Simulation summary

NaTaOCl$_4$ [#5] (-2.4% biaxial strain in the (100) plane) was studied in rVV10, where its lattice parameter b equals 3.787 Å, its unit-cell edge length c equals 6.705 Å, its density equals 3.935 g/cm3, its mean nearest-neighbor separation equals 2.345 Å, its minimum first-shell coordination distance d$_{min}$ of O equals 1.893 Å and its maximum first-shell bond length around oxygen equals 1.894 Å.
Within HSE06+D3, N (nitrogen) [#20] (at 2 GPa) is found to have a lattice parameter b of 5.754 Å, a density of 1.394 g/cm3 and a mean nearest-neighbor separation of 1.101 Å. Measurements on N2 (solid) at ambient pressure find a density of 1026 kg/m³ (21 K).
Cu$_2$TiSnO$_6$ [#25] was studied in r²SCAN+D3(BJ) (remark: not the ground state; doubtful: two programs disagree under rVV10), where its lattice parameter b equals 7.469 Å.
Within HSE06+D3, C3FN [P21/m] (remark: doubtful: two programs disagree under rVV10) is found to have a lattice parameter b of 5.959 Å, a unit-cell edge length c of 6.282 Å and an angle between the a and c axes of the conventional cell of 95.23 deg.
BaCu$_4$As$_2$ [#65] (at 15 GPa) was studied in r²SCAN, where its lattice parameter b equals 14.16 Å, its unit-cell edge length c equals 3.965 Å, its density equals 8.112 g/cm3, its mean nearest-neighbor separation equals 2.460 Å, its minimum first-shell coordination distance d$_{min}$ of Cu equals 2.335 Å and its relative volume change equals -14.23 %.
LiS (lithium disulfide) [#2] was studied in HSE06 (remark: doubtful: two programs disagree under PBEsol), where its lattice parameter b equals 4.271 Å.
Within PBEsol, NiTi [P21/m] (+2% uniaxial strain along [100]) is found to have a lattice parameter b of 3.952 Å, a unit-cell edge length c of 4.713 Å, a density of 6.631 g/cm3, a mean nearest-neighbor separation of 2.499 Å and a strain averaged over the two transverse directions of -0.661 %. Experimentally, NiTi (P21/m) has a = 2.884, b = 4.11, c = 4.665 Å (10 K, powder neutron diffraction, on the paper's own axes). Experimentally, unstrained NiTi (martensite, P21/m) has a density of 6.45 g/cm³.
SO$_2$ (sulphur dioxide) [#4] was studied in HSE06+D3, where its lattice parameter b equals 4.446 Å, its unit-cell edge length c equals 6.533 Å, its density equals 1.812 g/cm3, its mean nearest-neighbor separation equals 1.423 Å, its angle between the a and c axes of the conventional cell equals 101.5 deg and its minimum first-shell coordination distance d$_{min}$ of O equals 1.423 Å. In the lab, SO2 (phase not stated) shows a density of 1.9 g/cm³.
GeSe (germanium selenide) [#63] was studied in r²SCAN+rVV10 (remark: doubtful: two programs disagree under rev-vdW-DF2), where its lattice parameter b equals 13.92 Å.
ZnSnO3 [Pnma] was studied in r²SCAN (remark: doubtful: two programs disagree under PBEsol), where its lattice parameter b equals 7.809 Å.
Ag$_3$HfF$_7$ [#8] was studied in r²SCAN (remark: doubtful: two programs disagree under PBEsol), where its lattice parameter b equals 7.586 Å.
Within r²SCAN, HfAuAl [#38] (remark: doubtful: the cells may differ in a second way, such as a distortion that only some of them made, so their differences needn't come from the stated change) is found to have a lattice parameter b of 4.417 Å, a unit-cell edge length c of 7.655 Å and a mean nearest-neighbor separation of 2.703 Å.
Within rVV10, montroydite (HgO) [Pnma] is found to have a lattice parameter b of 5.583 Å, a unit-cell edge length c of 3.614 Å and a density of 10.54 g/cm3. Measurements on it find a = 6.613, b = 5.521, c = 3.522 Å (diffraction, on the paper's own axes) and a density of 11.1 g/cm³ (montroydite, orthorhombic, 277 K).
Within r²SCAN, BaCaSn [P-1] (remark: doubtful: two programs disagree under PBEsol) is found to have a lattice parameter b of 8.046 Å.
Within PBEsol, Au$_2$Al$_2$SSe$_3$ [#5] (remark: doubtful) is found to have a lattice parameter b of 5.971 Å, a unit-cell edge length c of 5.891 Å and an angle between the a and c axes of the conventional cell of 119.3 deg.
PtPO$_2$F$_6$ [#65] was studied in r²SCAN+D3(BJ) (remark: doubtful: two programs disagree under rVV10), where its lattice parameter b equals 7.709 Å.
Within r²SCAN, ScPtZn [Cmcm] (remark: doubtful: two programs disagree under PBEsol) is found to have a lattice parameter b of 9.249 Å. When it is measured, a = 4.253, b = 9.184, c = 5.233 Å (single crystal, single-crystal X-ray diffraction, on the paper's own axes).
Within r²SCAN, TeO2 [Fdd2] is found to have a lattice parameter b of 10.39 Å, a unit-cell edge length c of 4.496 Å, a density of 5.530 g/cm3 and a mean nearest-neighbor separation of 1.885 Å. When TeO2 (tetragonal 422, P41212) is measured, the density is 5990 kg/m³, or 5.99 g/cm³.
RbVCl6 [C2/m] was studied in PBEsol (remark: doubtful), where its lattice parameter b equals 6.969 Å.
Within rVV10, SeF4 [P21] (at 1 GPa) is found to have a lattice parameter b of 5.265 Å, a density of 3.493 g/cm3, a mean nearest-neighbor separation of 1.813 Å, a minimum first-shell coordination distance d$_{min}$ of Se of 1.743 Å and a maximum first-shell bond length around selenium of 1.925 Å.
C$_4$O$_6$ [#14] was studied in r²SCAN+D3(BJ), where its lattice parameter b equals 5.791 Å, its density equals 2.156 g/cm3, its mean nearest-neighbor separation equals 1.278 Å, its angle between the a and c axes of the conventional cell equals 117.7 deg, its minimum first-shell coordination distance d$_{min}$ of O equals 1.188 Å and its maximum first-shell bond length around oxygen equals 1.389 Å.
Within HSE06+D3, H2HgF4 [C2/m] (at 3 GPa) (remark: doubtful: two programs disagree under rVV10) is found to have a lattice parameter b of 4.217 Å, a unit-cell edge length c of 3.724 Å, a mean nearest-neighbor separation of 1.266 Å, a minimum first-shell coordination distance d$_{min}$ of Hg of 2.213 Å, a maximum first-shell bond length around mercury of 2.213 Å and a relative volume change of -10.50 %.
Within r²SCAN, Au$_2$InAlS$_2$Se$_2$ [#5] (remark: doubtful: two programs disagree under PBEsol) is found to have a lattice parameter b of 11.73 Å, a unit-cell edge length c of 5.687 Å, a minimum first-shell coordination distance d$_{min}$ of Au of 2.316 Å and a maximum first-shell bond length around gold of 2.432 Å.
Within r²SCAN, LiPS [#11] is found to have a lattice parameter b of 3.654 Å, a unit-cell edge length c of 6.798 Å, a density of 2.050 g/cm3, a mean nearest-neighbor separation of 2.202 Å and an angle between the a and c axes of the conventional cell of 95.56 deg.